DFT results

hexagonal YNiPt4 [P-6m2]
functional: r²SCAN
ΔE_f: -0.67 eV atom⁻¹

cubic TiB12 [Fm-3m]
functional: r²SCAN
ρ_calc: 2.98 g/cm^3
energy above the lowest-energy combination of other phases: 159 meV atom⁻¹
cohesion energy: 6.17 eV atom⁻¹
DOS at the Fermi level: 0.13 per eV per atom

tetragonal CsInAs [P4/nmm]
functional: r2SCAN+rVV10
ρ_calc: 5.21 g/cm^3
cohesion energy: 2.63 eV atom⁻¹
DOS at the Fermi level: 0.323 per eV per atom

rock-salt LiH
functional: r2SCAN+D4
cell volume per atom: 7.9 A^3/atom
experiment: volume 8.16 Å³/atom (diffraction)

hexagonal TcOs3 [P63/mmc]
functional: r²SCAN
net spin moment: 0.00 μB/atom

hexagonal LiMgRh3Zn [P-6]
functional: GGA-PBE
calculated energy gap: 0.00 eV

orthorhombic Sc2NiB2 [Cmmm]
functional: r²SCAN
ΔE_f: -0.62 eV atom⁻¹

O-form P2O5
functional: r2SCAN+rVV10
calculated E_g (direct): 6.41 eV

211 MAX phase Ta2AlC
functional: r²SCAN
solar absorptivity of a planar surface: 47 %
quasi-static Q_LSPR (−ε_1/ε_2) at 633 nm: 0.00
optical reflectance for 633 nm light: 48 %
luminous transmittance in daylight (10 nm film): 30 %
polarised reflectance contrast ΔR at 633 nm: 3 points

orthorhombic NaAuSe [Pnma]
functional: r2SCAN+rVV10
net spin moment: 0.00 μB/atom

trigonal LiTlMg2Te3 [P3m1]
functional: r2SCAN+rVV10
cell volume per atom: 31.5 A^3/atom

Lu2Cu2SeS3 [P3m1]
functional: r²SCAN
density of states effective mass of holes m_dh: 1.053 m0
energy separation between the highest and second-highest valence bands at the VBM k-point: 0.00 eV

trigonal Hg3SiS2F6 [P-3m1]
functional: r2SCAN+rVV10 with independent particles and HSE06's gap, at 589 nm
birefringence at 589 nm (if below the direct band gap): 0.178
refractive index n at 589 nm (below the direct band gap): 2.01

triclinic MnH3AsO6 [P1]
functional: r2SCAN+rVV10
ρ_calc: 3.97 g/cm^3
energy above the lowest-energy combination of other phases: 19 meV atom⁻¹
cohesion energy: 4.18 eV atom⁻¹

hexagonal ThAl2 [P6/mmm]
functional: r2SCAN+rVV10
cell volume per atom: 23.3 A^3/atom
experiment: volume 23.13 Å³/atom (diffraction)

AgAlSeS [P3m1]
functional: r²SCAN
electron density-of-states effective mass: 1.40 m0
smallest principal value of the conduction-band effective mass tensor: 0.29 m0
electron effective mass in the heaviest direction: 0.78 m0
energy of the next band above the CBM at the same k-point, relative to the CBM: 2.36 eV
density of states effective mass of holes m_dh: 4.55 m0
hole effective mass in the lightest direction: 1.16 m0

NaBaLaCl6 [P3]
functional: r²SCAN
net spin moment: 0.00 μB/atom

tetragonal BaSrIn2O5 [P4/mmm]
functional: r²SCAN
ΔE_f: -2.32 eV atom⁻¹

PtAlP [F-43m]
functional: r²SCAN
width of the photon-energy interval showing hyperbolic behaviour: 0.00 eV
C*: 4
L*: 64
CIE a*: 0.00
b*: -4
minimum plasma frequency over polarization directions: 3.70 eV

rhombohedral KSnF3 [R3c]
functional: r2SCAN+rVV10
net spin moment: 0.00 μB/atom

tetragonal Rb2GeCl2F4 [I4/mmm]
functional: r²SCAN
high-frequency dielectric constant: 2.28
lowest zone-center optical phonon frequency: -40 cm^-1
highest zone-centre vibrational frequency including the LO shift: 617 cm^-1

rhombohedral Ti6MoGe [R-3m]
functional: r²SCAN
max. atomic moment: 0.75 Bohr magnetons
J_s: 0.45 T
abs((N_↑ − N_↓)/(N_↑ + N_↓)) at E_F: 13 %
energy of the lowest non-ferromagnetic order relative to the ferromagnetic state: 8 meV per magnetic atom

YAl6SiP8 [P3m1]
functional: r²SCAN
cell volume per atom: 20.6 A^3/atom

Li2Cu3Si [R-3m]
functional: linear response in PBEsol
λ_ep: 0.42